[SCAN] cubic PdSe₂ (Pa3̄): density of states within about 0.4 eV of the Fermi level = 0.561 states/eV per atom
[WC] monoclinic Ge₂SSe (P2₁/m), atomically thin sheet, 3-layer slab: hole mass (harmonic mean over directions) = 0.757 m_e
[MACE-MPA-0+D3(BJ) (machine-learned potential)] orthorhombic Na₃TaNb₂O₉ (Amm2): highest zone-centre vibration of the computed cell = 922.7 cm⁻¹
[PET-OMAD-S+D3(BJ) (machine-learned potential)] monoclinic Bi₂Sb₂S₃Te₃ (Cm), atomically thin sheet, 1L nanosheet: energy of formation = -0.17 eV/atom
[PBE+D3(BJ)] trigonal Cd₃SSe₂ (P3̄m1), neutral selenium on the sulfur site, supercell of 24 atoms: density of states within about 0.4 eV of the Fermi level = 0.140 states/eV per atom
[PBE+D3(BJ)] trigonal BiTeI (P3m1), atomically thin sheet, 3-layer slab: hole mass (harmonic mean over directions) = 0.934 m_e
[PBEsol+D3] CsNaSe (F-43m): volume = 38.5 Å³/atom; vs experimental value: CsNaSe (P4/nmm): volume 33.56 Å³/atom (diffraction)
[HSE06@PBE] HgTe, film, in (110) orientation,, ≈7 Å thick, Te → S substitution at the outermost Te sites: calculated band gap = 0.74 eV
[PBE+D3] tetragonal In₂GaAlN₄ (I4̄), biaxially strained by +1.5% in the (001) plane: calculated widest gap near the Fermi level = 0.894 eV, calculated gap between filled and empty levels = 0.894 eV
[optB88-vdW] 1T-TaS₂: density of states within about 0.4 eV of the Fermi level = 0.485 states/eV per atom
[PBE+D3(BJ)] tetragonal SnSiO₄ (I4̄), (100) face, 10.5 Å thick layer: electron affinity = 5.52 eV
[GFN1-xTB (tight binding)] trigonal SnPt₃S₂Se₆ (P3m1): density of states within about 0.4 eV of the Fermi level = 0.436 states/eV per atom
[HSE06@PBE] GaAlO3 (R-3), (11-20) surface, 7.3 Å film: ionization energy = 8.39 eV
[DFT-PBEsol] rhombohedral Al₂PSb (R3m), silicon atom occupying an antimony lattice site, on 1 of 7 sublattice sites: substitution energy = 0.62 eV
[DFT-PBE] tetragonal Li₂MnCoP₂ (P4̄m2), zinc atom occupying a cobalt lattice site, on 1 of 8 sublattice sites: substitution energy = 1.32 eV
[DFT (LDA)] monoclinic In₃GaTe₂Se₂ (C2), (100) face, 8.1 Å thick layer (remark: doubtful: it includes the strain energy of another functional's geometry): surface energy = 0.18 J/m2
[DFT (LDA)] dhcp Al (P6₃/mmc), (101̄0) face, 12.4 Å thick layer: work function = 3.99 eV; vs experimental value: Al (phase not stated): work function 4.2 eV (value at 0 K)
[DFT (r2SCAN)] Ga2Al3As5 (Cm), (11-20) surface, 6.0 Å film: mean distance to the nearest neighbour = 2.437 Å, distance between the film's outermost nuclei = 4.472 Å, shortest distance between two atoms = 2.418 Å
[DFT-PBE] tetragonal Ti₂AgZn (P4/mmm), (110) face, 6.0 Å thick layer: calculated band gap = 0.00 eV
[DFT (r2SCAN)] Cd3ZnS3Se (Ima2), neutral S vacancy (site 2 of 2), 32-atom cell: calculated widest gap near the Fermi level = 1.775 eV, calculated gap between filled and empty levels = 1.775 eV
[DFT (LDA)] Zr2Ir (I4/mcm), neutral Zr vacancy, 24-atom cell: density of states within about 0.4 eV of the Fermi level = 1.085 states/eV per atom
[MACE-MPA-0 (machine-learned potential)] rhombohedral RbLuSe₂ (R3̄m), (112̄0) face, 8.3 Å thick layer: surface energy = 0.48 J/m2
[PW91] tetragonal HfZrNbN₃ (I4mm), (110) face, 8.9 Å thick layer: density of states within about 0.2 eV of the Fermi level = 0.348 states/eV per atom
[DFT-PBE] PtNi5 (Pmmm), (110) surface, 4.2 Å film: net moment = 0.66 μB/atom
[HSE06@PBE] double perovskite LiLa₂TaO₆, (010) face, 11.5 Å thick layer: calculated band gap = 5.16 eV
[DFT-PBE] tetragonal AuIn (P4/mmm), (110) face, 10.7 Å thick layer: work function = 4.39 eV
[DFT-PBE] cubic BeFeNiSi (F4̄3m), (110) face, 9.5 Å thick layer (remark: doubtful: it includes the strain energy of another functional's geometry): surface energy = 2.32 J/m2
[SevenNet-l3i5 (machine-learned potential)] tetragonal GeO₂, chlorine atom occupying an oxygen lattice site, on 1 of 16 sublattice sites: substitution energy = 3.72 eV
[PET-OMat-S+D3(BJ) (machine-learned potential)] rhombohedral MgCd₂Zn₂Te₅ (R3m): elastic constant C44 = 12.32 GPa, Poisson's ratio (Hill average) = 0.347, longitudinal speed of sound in a polycrystal = 3.393 km/s, transverse speed of sound in a polycrystal = 1.643 km/s, elastic Debye temperature = 173.7 K
[PET-OMat-S (machine-learned potential)] trigonal Ga₂AlAs₃ (P3m1): volume = 23.7 Å³/atom
[DFT-PBE] trigonal Al₈P₃As₂Sb₃ (P3m1), neutral antimony on the aluminum site (next to 1 As and 3 Sb), supercell of 48 atoms: calculated widest gap near the Fermi level = 0.378 eV, calculated gap between filled and empty levels = 0.378 eV
[DFT (LDA)] orthorhombic BaFe₂S₃ (Cmcm), (110) face, 19.8 Å thick layer (remark: doubtful: it includes the strain energy of another functional's geometry): surface energy = 0.56 J/m2